{"compound": "ordered CaAl3.5Ga0.5O7", "space_group": "P1", "method": "MACE-MPA-0+D3(BJ) (machine-learned potential)", "volume [Å³/atom]": 13}
{"compound": "ordered GaP0.5As0.25Sb0.25", "space_group": "R3m", "method": "PET-OMat-S (machine-learned potential)", "volume [Å³/atom]": 24}
{"compound": "VMoS4", "space_group": "P-1", "method": "r2SCAN+rVV10", "volume [Å³/atom]": 18}
{"compound": "ordered Ga0.8Al0.2As", "space_group": "Cm", "method": "DFT-LDA", "volume [Å³/atom]": 22}
{"compound": "ordered Na0.5Li0.5NbO3", "space_group": "R3", "method": "DFT-LDA", "volume [Å³/atom]": 11}
{"compound": "zinc-blende ZnSe", "space_group": "F-43m", "experimental value": "volume = 22.55 Å³/atom (diffraction)", "method": "PET-OMAD-S+D3(BJ) (machine-learned potential)", "volume [Å³/atom]": 22}
{"compound": "HfZrN2", "space_group": "P4/mmm", "method": "r2SCAN meta-GGA", "volume [Å³/atom]": 12}
{"compound": "HfSSe", "space_group": "P2/m", "method": "PBE+D3(BJ)", "volume [Å³/atom]": 23}